DFT results

C1b MnNiSb
functional: HSE06+D3
cell parameter a: 5.841 Å
expt.: a = 5.93 Å (half-Heusler)

Cs2SnP2Se6 (P21/c)
functional: HSEsol
cell parameter a: 10.073 Å
b: 12.828 Å
unit cell dimension c: 11.282 Å
β: 94.52 deg

Ag2In2GeSe6 (Cc)
functional: HSE
cell parameter a: 12.933 Å
b: 7.646 Å
unit cell dimension c: 12.864 Å
β: 109.16 deg
expt.: a = 12.692, b = 7.492, c = 12.644 Å (on the paper's own axes)

Nb1 Se3 (P2_1/m, #11)
functional: OFR2
cell parameter a: 10.137 Å
b: 3.482 Å
unit cell dimension c: 15.575 Å
β: 108.82 deg

HoCoO3 (Pnma)
functional: r²SCAN
cell parameter a: 5.410 Å
b: 7.334 Å
unit cell dimension c: 5.100 Å
expt.: a = 5.416, b = 7.375, c = 5.144 Å (diffraction, on the paper's own axes)

N8 Si5 Sr2 (Pmn2_1, #31)
functional: vdW-DF2
cell parameter a: 5.815 Å
b: 6.916 Å
unit cell dimension c: 9.503 Å

B1 NaH
functional: GGA-PBEsol
cell parameter a: 4.795 Å
expt.: a = 4.897 Å (NaCl type)

Cl2 Nb1 S2 (C2/m, #12)
functional: vdW-DF2
cell parameter a: 6.468 Å
b: 11.459 Å
unit cell dimension c: 6.902 Å
β: 111.55 deg
expt.: a = 6.278, b = 11.091, c = 6.693 Å (crystal structure determination, on the paper's own axes)

cubic NiS2
functional: RPBE
cell parameter a: 5.716 Å
expt.: a = 5.687 Å

CdSb-type ZnAs
functional: r²SCAN0
cell parameter a: 5.644 Å
b: 7.250 Å
unit cell dimension c: 7.557 Å
expt.: a = 5.679, b = 7.277, c = 7.559 Å (powder, X-ray diffraction, on the paper's own axes)

cubic CoSe2 (Pa-3, #205)
functional: GGA-PBEsol
cell parameter a: 5.730 Å
expt.: a = 5.859 Å

Cr2GeC MAX phase (P6_3/mmc, #194)
functional: vdW-DF-cx
cell parameter a: 2.918 Å
unit cell dimension c: 11.879 Å
expt.: a = 2.955, c = 12.107 Å (powder XRD)